First-principles data

DD-r2SCANH with spin-orbit coupling predicts that GeAsSe [Pnna] has a calculated band gap of 2.38 eV.
HSE06 gives Gd4AsSe3 [I4/mmm] a calculated band gap of 0.00 eV.
HSE06 gives the hafnium titanium nitride HfTi2N4 [Pnma] a calculated band gap of 0.70 eV.
In the lab, Cs2AgBiBr6 (Fm-3m) shows a band gap of 2.05 eV (cubic double perovskite, powder, UV-Vis absorption). HSE06 gives Cs2AgBiBr6 [Fm-3m] a calculated band gap of 2.07 eV.
Experiment gives MgZn3O4 (alloy, P63mc) a band gap of 3.83 eV (film, optical absorption). r2SCAN predicts that MgZn3O4 [Cm] has a calculated band gap of 1.82 eV.
r2SCANh predicts that the calcium zirconium oxide Ca2ZrO4 [P4122] has a calculated band gap of 5.60 eV.
r2SCAN gives Ti3V2Mn3 intermetallic [Immm] a calculated band gap of 0.00 eV.
HSE06 predicts that Cu2Al2Te3Se [C2] has a calculated band gap of 2.05 eV.
HSE06+D3 predicts that aluminum monosulfide [R-3m] has a calculated band gap of 1.94 eV.
HSE06 gives Cu2CdSiSeS3 [Cm] a calculated band gap of 2.09 eV.
HSE06 gives the bismuth scandium oxide BiScO4 [P2/c] a calculated band gap of 2.79 eV.
r2SCAN predicts that rock-salt zirconium monocarbide [Fm-3m] has a calculated band gap of 0.00 eV.